When InAuO<sub>2</sub> (P6<sub>3</sub>/mmc, No. 194) is calculated with r2SCAN meta-GGA, the V/N is 14.8 Å³/atom.

When SiAs<sub>2</sub>O<sub>5</sub> (P2<sub>1</sub>2<sub>1</sub>2, No. 18) is calculated with DFT (PBE), the V/N is 20.2 Å³/atom.

We ran r2SCAN meta-GGA on TaSiSb (P4/nmm, No. 129) and found that its V/N is 18.2 Å³/atom.

When Zr2O (P312) is calculated with r2SCAN meta-GGA, the V/N is 16.0 Å³/atom.

We ran r²SCAN+rVV10 on K3VCl5 (P63/mcm) and found that its V/N is 24.9 Å³/atom.

When W<sub>2</sub>NaO<sub>6</sub> (Immm, No. 71) is calculated with r²SCAN+U, the V/N is 12.3 Å³/atom.

We ran r2SCAN meta-GGA on IrAu<sub>2</sub>MgO<sub>4</sub> (P2/m, No. 10) and found that its V/N is 12.7 Å³/atom.

When Hg<sub>3</sub>S<sub>2</sub>Cl<sub>2</sub> (Cmcm, No. 63) is calculated with r2SCAN meta-GGA, the V/N is 27.3 Å³/atom. Experimentally, Hg3S2Cl2 (I213) has a volume of 25.60 Å³/atom (diffraction).

When Pt<sub>4</sub>ZrY (Amm2, No. 38) is calculated with r2SCAN meta-GGA, the V/N is 17.7 Å³/atom.

When Ra<sub>2</sub>TeF<sub>2</sub> (P-3m1, No. 164) is calculated with r²SCANh, the V/N is 31.5 Å³/atom.

When Ca5IrZn4 (P-1) is calculated with r2SCAN meta-GGA, the V/N is 25.2 Å³/atom.

When Nb<sub>5</sub>Ge<sub>3</sub>B (P6<sub>3</sub>/mcm, No. 193) is calculated with r2SCAN meta-GGA, the V/N is 15.4 Å³/atom.

When HoSeF (P4/nmm, No. 129) is calculated with r2SCAN meta-GGA, the V/N is 17.4 Å³/atom.

When gadolinium titanate pyrochlore is calculated with HSE06 hybrid DFT, the V/N is 11.9 Å³/atom.

When RbNiWCl6 (P2221) is calculated with r²SCAN+U+rVV10, the V/N is 27.6 Å³/atom.

We ran DFT (PBE) on Rb3Ag3As2 (R-3m) and found that its V/N is 31.4 Å³/atom.